{"compound": "Ti3Mo3Al11Ga", "space_group": "Cm, no. 8", "system": "dopant pair: middle", "method": "r2SCAN", "remark": "doubtful: the cells may differ in a second way, such as a distortion that only some of them made, so their differences needn't come from the stated change", "DOS near EF (about ±0.4 eV) [states/eV per atom]": 0.552}
{"compound": "GaAl2P3", "space_group": "Imm2, no. 44", "method": "MACE-MPA-0+D3(BJ) (machine-learned potential)", "Hill-averaged shear modulus GH [GPa]": 42.50, "modulus of elasticity (Hill average) [GPa]": 111.1}
{"compound": "half-Heusler HfNiSn", "space_group": "F-43m", "method": "PBE", "computed largest energy gap near the Fermi level [eV]": 0.362, "computed HOMO-LUMO energy gap ΔEHL [eV]": 0.362, "expt.": "band gap 0.49 eV (roughly, above 200 K, from the activation of conduction, on a single crystal)"}
{"compound": "Sc2In(11-20) surface", "space_group": "P63/mmc, no. 194", "system": "7.6 Å thick film", "method": "PBEsol", "DOS near EF (about ±0.2 eV) [states/eV per atom]": 1.431}
{"compound": "Hf2Se3S", "space_group": "Cm, no. 8", "method": "PET-OMat-S+D3(BJ) (machine-learned potential)", "average volume per atom [Å³ per atom]": 23.7}
{"compound": "In2SbAs(010) surface", "space_group": "Cm, no. 8", "system": "6.7 Å thick film", "method": "LDA", "remark": "doubtful: it includes the strain energy of another functional's geometry", "specific surface energy [J/m^2]": 0.63}
{"compound": "boron antimonide (BSb)", "system": "substitutional germanium impurity at the boron site (Ge_B) in a sheet, 1 in every 16 substituted", "method": "PBE", "computed largest energy gap near the Fermi level [eV]": 0.478, "computed HOMO-LUMO energy gap ΔEHL [eV]": 0.057}
{"compound": "Si3C(110) surface", "space_group": "Imm2, no. 44", "system": "12.9 Å thick film", "method": "LDA", "vacuum work function [eV]": 4.61}